First-principles data

We ran DFT (r2SCAN) on v$_{\mathrm{Zr}}^{×}$ in Hf$_{2}$ZrMoPb$_{2}$ (space group C2/m, no. 12) (36-atom cell) and found that its electronic DOS in a window of about ±0.4 eV centered on the Fermi energy is 0.583 states/eV per atom. When the (11$\bar{2}$0) face of alpha-LiAlO$_{2}$ (space group R$\bar{3}$m, no. 166) (4.2 Å film) is calculated with PBEsol+D3(BJ), the calculated E$_{g}$ is 2.5 eV. In the lab, Lu (hcp, P63/mmc) shows a work function of 3.3 eV. When the (11-20) surface of Lu (space group P63/mmc) (10.5 Å film) is calculated with DFT (PBE), the E$_{vac}$ − E$_{F}$ is 3.1 eV. We ran DFT-LDA on a sheet of ordered Sn$_{0.5}$Ge$_{0.5}$F$_{2}$ (space group P2$_{1}$, no. 4) (2 layers) (remark: doubtful: it includes the strain energy of another functional's geometry) and found that its cleaving energy is 0.4 J/m2. When the (11$\bar{2}$0) face of Cd$_{2}$HgS$_{2}$Se (space group P3m1, no. 156) (6.4 Å film) is calculated with PET-OMAD-S (machine-learned potential), the surface formation energy is 0.4 J/m2. We ran DFT (PBE) on Zn$_{\mathrm{Al}}$ (next to 4 Al, 2 Cu and 6 Ti) in Ti$_{2}$CuAl$_{3}$ (space group Cm, no. 8) (8.33% Zn) and found that its lattice parameter along the a axis is 9.060 Å, its b-axis lattice constant is 3.851 Å, its c-axis length is 5.628 Å, its average distance from the impurity site to the 12 nearest atoms is 2.793 Å and its change in average atomic volume is -0.233 %. Experiment gives Mg0.25Zn0.75O (alloy, wurtzite, P63mc) a band gap of 3.8 eV (film, 300 K, optical absorption). When v$_{\mathrm{O}}^{×}$ (next to 2 Mg and 4 Zn) in ordered Mg$_{0.25}$Zn$_{0.75}$O (space group Pm$\bar{3}$m, no. 221) (32-atom cell) is calculated with PBE0@PBE, the calculated largest spacing between adjacent energy levels near the Fermi level is 3.051 eV and the calculated gap between the highest occupied and lowest unoccupied levels is 3.051 eV. When ScAu$_{2}$ (space group I4/mmm, no. 139) is calculated with DFT (PBEsol), the calculated E$_{g}$ is 0.0 eV. We ran DFT (r2SCAN) on Al$_{2}$GaP$_{2}$As (space group P3m1, no. 156) and found that its atomic volume is 21 Å3/atom. We ran HSEsol on GaSc$_{2}$N$_{3}$ (space group P$\bar{3}$m1, no. 164) and found that its calculated lowest direct bandgap is 3.169 eV. When Ti$_{2}$Zn$_{3}$Rh$_{3}$ (space group Fmmm, no. 69) is calculated with LAK (remark: doubtful: it includes the strain energy of another functional's geometry), the ΔH$_{mix}$ relative to TiRh$_{3}$ (Pm$\bar{3}$m) and TiZn$_{3}$ (Pm$\bar{3}$m) is -144.2 meV/atom. We ran MACE-MPA-0 (machine-learned potential) on Sr$_{2}$HfZrS$_{4}$O$_{2}$ (space group C2/m, no. 12) and found that its atomic volume is 20 Å3/atom. We ran DFT (PBEsol) on Ga substituting for Sc (site 2 of 3) in Y3Sc3InN7 (space group R3m) (1 in 9) and found that its lattice parameter along the a axis is 3.307 Å, its c-axis length is 55.91 Å, its average distance from the impurity site to the 6 nearest atoms is 2.290 Å and its change in average atomic volume is -0.466 %. When MnFe$_{2}$ (space group Cmmm, no. 65) is calculated with PET-OMat-S (machine-learned potential), the G$_{Hill}$ is 77.24 GPa and the Hill Young's modulus E$_{H}$ is 202.0 GPa. When the (010) face of Hg$_{3}$S$_{2}$Se (space group Cm, no. 8) (12.6 Å film) is calculated with PBE+D3, the ionisation energy is 5.5 eV. When a sheet of ScNbSe$_{2}$Te$_{2}$ (space group Pmn2$_{1}$, no. 31) (2 layers) is calculated with optB88-vdW, the cleaving energy is 0.4 J/m2.